DFT results

Formula, Symmetry, Theory, Calculated smallest direct gap [eV], Hole mass (harmonic mean over directions) [m_e], experimental value
hafnium diselenide, No. 137, HSE06 hybrid DFT, 0.889, 0.310, "HfSe2 (1T, P-3m1): smallest direct gap 2.02 eV (reflectivity)"